DFT results

rev-vdW-DF2 gives KNbS$_{2}$ [P6$_{3}$/mmc] a mean atomic volume of 20.1 Å^3/atom. As measured, it has a volume of 19.65 Å³/atom (diffraction).

DFT-LDA predicts that LiAlSi [F$\bar{4}$3m] ((110)-plane biaxial strain: -2%) has a mean atomic volume of 16.3 Å^3/atom. Experimentally, unstrained LiAlSi (F-43m) has a volume of 17.38 Å³/atom (diffraction).

GGA-PBEsol gives antiperovskite Ca$_{3}$NSb ((111)-plane biaxial strain: -2%) a mean atomic volume of 21.6 Å^3/atom. In experiments on unstrained Ca3NSb (Pm-3m), the volume is 22.87 Å³/atom (diffraction).

GGA-PBEsol predicts that Sr [Fm-3m] has a mean atomic volume of 51.9 Å^3/atom. In the lab, Sr (Fm-3m) shows a volume of 56.32 Å³/atom (diffraction).